Calculated properties

With PBEsol+U, we obtain for MnO4Rb3 (I-42m) (under 0.5 GPa) a maximum site-projected spin moment of 1.921 μ_B.

As measured, unstrained MnSb2Sr (orthorhombic Pnma) has an ordered moment of 4 μB (single crystal, for Mn, 80 K, single-crystal neutron diffraction). Calculations on MnSb2Sr (P4/nmm) (biaxially strained by -0.75% in the (001) plane) with DFT-PBEsol yield a maximum site-projected spin moment of 3.526 μ_B, a strain energy of 0.964 meV per atom and a mean biaxial stress (tension positive) of -0.726 GPa.

With DFT-PBEsol, we obtain for BaCr2O5 (Pmmn) a maximum site-projected spin moment of 1.467 μ_B.

With hybrid DFT (HSE06), we obtain for CaCoS2O8 (C2/m) (+1% uniaxial strain along [100]) a maximum site-projected spin moment of 2.771 μ_B, a strain energy of 0.153 meV per atom and a σ_uniaxial (tensile > 0) of 0.773 GPa.

Calculations on Ag4Fe2SSe7Sn2 (Pm) with DFT (r2SCAN) yield a maximum site-projected spin moment of 3.384 μ_B.

With MS-B86bl, we obtain for CrCdO6I (P312) a maximum site-projected spin moment of 2.789 μ_B.

With r2SCAN+rVV10, we obtain for C8H32B6CrO2 (P2_1/c) (remark: not the ground state; doubtful: the run may have ended in a false, metastable or unconverged electronic or spin state) a maximum site-projected spin moment of 1.622 μ_B.

Calculations on Cl12ReTe2 (P-1) (uniaxial strain ∥ [001]: -2.4%) with hybrid DFT (HSE06) yield a maximum site-projected spin moment of 2.549 μ_B.

With hybrid DFT (HSE06), we obtain for SrNi4O8 (R-3m) a maximum site-projected spin moment of 1.691 μ_B.

With DFT (r2SCAN), we obtain for CrSbF6 (R-3) a maximum site-projected spin moment of 2.861 μ_B.

Calculations on W2MoVTe8 (P3m1) with rev-vdW-DF2 yield a maximum site-projected spin moment of 0.756 μ_B.

With hybrid DFT (HSE06), we obtain for O6ScTiY2 (R-3) a maximum site-projected spin moment of 0.644 μ_B and a median optical transition energy of 9.660 eV.

Calculations on CrF4Ge (C2/c) (under 3 GPa) with hybrid DFT (HSE06) (remark: doubtful: two programs disagree under PBEsol) yield a maximum site-projected spin moment of 3.307 μ_B.

With hybrid DFT (HSE06), we obtain for LaNi2S4 (I4_1/a) a maximum site-projected spin moment of 0.549 μ_B.

Calculations on VTe (Cmcm) with WC yield a maximum site-projected spin moment of 1.851 μ_B.

In the lab, unstrained LaFeO3 (orthorhombic perovskite, Pnma) shows an ordered moment of 4.6 μB (for Fe). With optB88-vdW, we obtain for rhombohedral LaFeO3 (R-3c) (+2% uniaxial strain along [11-20]) a maximum site-projected spin moment of 2.959 μ_B.